Calculated properties

## rhombohedral LaAlO3 (R-3c), at 9 GPa
HSE06 hybrid DFT results
computed smallest direct gap: 5.389 eV
experiment: LaAlO3 (R-3c) at ambient pressure: band gap = 5.6 eV (single crystal, optical measurement)

## Zn4S3Se (P3m1), at 3 GPa
DFT (PBEsol) results
computed smallest direct gap: 1.700 eV